Computed values

| compound | space group | system | method | remark | result | experimental value |
|---|---|---|---|---|---|---|
| scheelite SrWO4 | I41/a | - | r2SCAN+rVV10 | the highest of several in any direction | νLO(Γ) 908 cm-1 | - |
| BaSm2CuO5 | Pnma | - | revPBE | 4f levels left out | calculated min. direct gap 0.89 eV | - |
| xenotime-type lutetium phosphate | - | - | r2SCAN+rVV10 | - | V/N 11 Å^3/atom | volume 11.40 Å³/atom (diffraction) |
| face-centered cubic rhodium | - | - | LAK | - | V/N 14 Å^3/atom | volume 13.75 Å³/atom (diffraction) |
| CaB3O3(OH)5·4H2O | P21/c | - | vdW-DF-cx | it relaxed far from the starting structure | calculated min. direct gap 5.57 eV | - |
| chalcopyrite-type zinc tin phosphide | - | - | revPBE+D3 | - | highest zone-centre mode frequency (LO/TO splitting included) 366 cm-1 | - |
| SiI4 | Pa-3 | - | DFT (PBEsol) | - | formation energy from the elements -0.3 eV/atom | formation enthalpy -189.5 kJ/mol (298 K) |
| rhombohedral Na3Sn2ClF6 | R-3c | on the r2SCAN structure | r2SCAN with independent particles and HSE06's gap, where absorption reaches 1 per μm | by direct transitions alone, 0.24 eV above the indirect gap | calculated opt. band gap 4.47 eV | band gap 3.88 eV (UV-vis-NIR diffuse reflectance) |
| orthorhombic CrOCl (chromium(III) oxychloride) | Pmmn | on the r2SCAN+U+rVV10 structure | r2SCAN+U+rVV10 with independent particles and HSE06's gap, where absorption reaches 1 per μm | by direct transitions alone, 0.24 eV above the indirect gap | calculated opt. band gap 3.53 eV | band gap 3.2 eV |
| sellaite (magnesium fluoride) | - | - | B3LYP | - | highest zone-centre mode frequency (LO/TO splitting included) 609 cm-1 | - |
| tetragonal ZnBr2 (zinc bromide) | I41/acd | - | OFR2 | - | V/N 29 Å^3/atom | volume 29.42 Å³/atom (diffraction) |
| mohite (dicopper tin trisulfide) | - | - | rev-vdW-DF2 | - | formation energy from the elements -0.4 eV/atom | formation enthalpy -264 kJ/mol (from its formation enthalpy from sulphides) |
| zinc blende gallium arsenide | - | - | BLYP | - | effective isotropic shear modulus μ 37.6 GPa; polycrystalline Young's modulus E 90.0 GPa; aggregate Poisson's ratio 0.197; elastic modulus C11 86.0 GPa; elastic modulus C12 31.3 GPa; elastic modulus C13 31.3 GPa | shear modulus 48.7 GPa, Young's modulus 116 GPa, Poisson's ratio 0.24, C11 119 GPa (300 K), C12 53.72 GPa (single crystal, 300 K) |
| powellite (calcium molybdate) | - | - | PBE+D3 | without LO-TO splitting | ω_max(Γ) 871 cm-1 | highest zone-centre phonon 877 cm⁻¹ (Raman spectroscopy) |
| BaNd2ZnO5 | I4/mcm | - | DFT (r2SCAN) | of the electrons alone, at long wavelengths | n 2.10; birefringence magnitude 0.0241 | - |
| rock salt sodium fluoride | - | - | AM05 | - | Γ-point TO mode frequency 225 cm-1 | zone-centre TO phonon 244 cm⁻¹ (cubic) |
| orthorhombic Ruddlesden–Popper La4310 | Cmce | - | optB88-vdW | - | local spin moment on Ni 0.56 Bohr magnetons | - |
| Pb3BiV3O12 | Cc | - | DFT (PBE) | - | V/N 17 Å^3/atom | - |
| C15 ZrZn2 | - | - | revPBE+D3 | - | local spin moment on Zr 0.54 Bohr magnetons | - |
| weissbergite (TlSbS2) | P-1 | - | r2SCAN-L | - | V/N 28 Å^3/atom | volume 26.66 Å³/atom (diffraction) |
| trigonal RbFeMo2O8 (rubidium iron molybdate) | P-3m1 | - | r2SCAN+rVV10 | in its own antiferromagnetic order | magnetic moment per atom 0.0 μB per atom | - |
| perovskite potassium copper fluoride | I4/mcm | - | r2SCAN-L | without LO-TO splitting | ω_max(Γ) 473 cm-1 | - |
| rhombohedral Ce15B8N25 | R-3c | - | PBE0 | - | V/N 13 Å^3/atom | volume 13.38 Å³/atom (diffraction) |
| orthorhombic Ag8GeS6 | Pna21 | - | vdW-DF2 | it relaxed far from the starting structure | length of lattice vector a 15.922 Å; unit-cell parameter b 7.924 Å; c-axis lattice parameter 11.172 Å | a = 15.147, b = 7.47, c = 10.585 Å (298 K, powder XRD, on the paper's own axes) |